- Sc$_2$NiP [Amm2]: AM05 volume 16.3 Å³ per atom
- Ti$_4$Ni$_3$PtGe$_4$ [P$\bar{4}$3m]: r²SCAN energy of formation -0.79 eV per atom
- ZnSnTe$_2$ [R$\bar{3}$m]: PET-OMAD-S (machine-learned potential) energy of formation -0.22 eV per atom
- B$_3$P$_2$Sb [Imm2], at 6 GPa: r²SCAN (remark: without LO-TO splitting) top optical phonon 829 cm⁻¹
- Mg3Y3CuSi2 [P-62m]: PBEsol bulk modulus 75 GPa
- chalcopyrite CuGaS$_2$: rev-vdW-DF2 volume 19.1 Å³ per atom [measured: volume = 18.75 Å³/atom (diffraction)]
- Sc$_3$InAl$_2$N$_6$ [Pmmm]: PBEsol (remark: without LO-TO splitting) top optical phonon 719 cm⁻¹
- monoclinic Zn₄Mg₂TeSSe₄ [C2/m, no. 12]: LDA energy of formation -0.63 eV per atom
- tetragonal Al₂PdV [#123]: PBEsol lowest optical phonon at the zone centre (negative if imaginary) 140.1 cm⁻¹, resistivity from phonons at 300 K (in the basal plane) 18.19 μΩ cm, resistivity from phonons at 300 K (along c) 14.52 μΩ cm, electron-phonon coupling constant λ 0.228, electrons' mean free path at 300 K 7.579 nm
- Ir2PdGa3 [P4/mmm], +3% shear strain between [100] and [001]: PBEsol lowest optical phonon at the zone centre (negative if imaginary) 53.31 cm⁻¹
- Pt$_3$Rh [Pm$\bar{3}$m]: HSE06 density of states within about 0.2 eV of the Fermi level 1.308 states/eV per atom
- WMo3Te8 [Imm2]: evGW@r2SCAN computed band gap 1.17 eV
- RbMg$_4$P$_3$ [P4/mmm]: PET-OMat-S (machine-learned potential) shear modulus (Hill average) 18.41 GPa, Young's modulus (Hill average) 46.22 GPa, elastic constant C11 94.14 GPa, elastic constant C12 15.45 GPa, elastic constant C13 6.96 GPa, elastic constant C33 51.16 GPa
- CsAgZnTe2 [I-4m2]: r²SCAN density 5.765 g/cm³, mean distance to the nearest neighbour 3.032 Å, lattice constant a 4.514 Å, lattice constant c 15.87 Å, mean distance from the Zn site to its 8 nearest neighbours 2.999 Å
- ScTaTiFe3 [I4/mmm]: HSE06 volume 13.9 Å³ per atom
- Au$_2$Ga$_2$SeS$_3$ [Cm]: r2SCAN+D3(BJ) energy of formation -0.47 eV per atom
- L12 CrPd$_3$, +6.75% shear strain between [110] and [001]: HSE06 (remark: not the ground state) computed band gap 0.00 eV
- TiNb$_3$B$_4$ [Pmm2]: HSE06 energy of formation -0.95 eV per atom
- C15 ZrNi$_2$: r²SCAN density of states within about 0.2 eV of the Fermi level 0.930 states/eV per atom, Drude plasma energy (mean over directions) 3.562 eV
- V$_2$MoO$_8$ [Cmm2], +2% biaxial strain in the (001) plane: r²SCAN volume 13.3 Å³ per atom [measured: unstrained V2MoO8 (Cmm2): volume = 13.18 Å³/atom (diffraction)]
- MoPt$_3$ [P6$_3$/mmc]: optB86b-vdW density of states within about 0.2 eV of the Fermi level 0.723 states/eV per atom
- rock-salt ZnS: PBEsol (remark: without LO-TO splitting) top optical phonon 107 cm⁻¹ [measured: ZnS (F-43m): highest zone-centre phonon = 277 cm⁻¹ (Raman scattering at room temperature)]
- RbPBr$_6$ [C2/m]: PBEsol lowest optical phonon at the zone centre (negative if imaginary) 29.33 cm⁻¹
- ilmenite-type MgGeO3 [R-3], -3% uniaxial strain along [0001]: r²SCAN lowest optical phonon at the zone centre (negative if imaginary) 210.7 cm⁻¹, mean electronic relative permittivity 3.395, long-wavelength refractive index (mean over directions) 1.843, birefringence (extraordinary less ordinary index) -0.098 [measured: unstrained MgGeO3 (phase not stated): refractive index = 1.755 (at 589 nm, middle principal value)]
- ScHf$_2$N$_2$ [Immm]: r2SCAN-L (remark: doubtful: it includes the strain energy of another functional's geometry) energy of formation -1.57 eV per atom
- 1T-NbTe$_2$, -1.5% uniaxial strain along [1-100], other dimensions held: HSE06+D3(BJ) density of states within about 0.2 eV of the Fermi level 0.495 states/eV per atom, mean Fermi velocity 5.954 10⁵ m/s, energy relative to the unstrained cell 2.095 meV/atom, uniaxial stress, positive in tension -2.062 GPa
- L21 VFe$_2$Si, at 7.5 GPa: PBEsol+DMFT computed band gap 0.00 eV
- TaNO [I41md], +1.5% biaxial strain in the (001) plane, other dimensions held: B3LYP computed smallest direct gap 2.922 eV [measured: unstrained TaNO (C2/m): smallest direct gap = 2.59 eV (powder, optical)]
- Ge2As2S5 [P-3m1]: rVV10 mean electron mass 0.29 electron masses
- B$_2$NP [Pmc2$_1$]: HLE17 hole mass (harmonic mean over directions) 0.417 m_e
- BaAuSi$_3$ [I4mm]: LDA density of states within about 0.2 eV of the Fermi level 0.239 states/eV per atom
- MgSe [P4$_2$/mnm], +1.6% biaxial strain in the (100) plane, other dimensions held: M06 computed band gap 4.23 eV [measured: unstrained MgSe (zinc blende, F-43m): band gap = 4.05 eV (300 K)]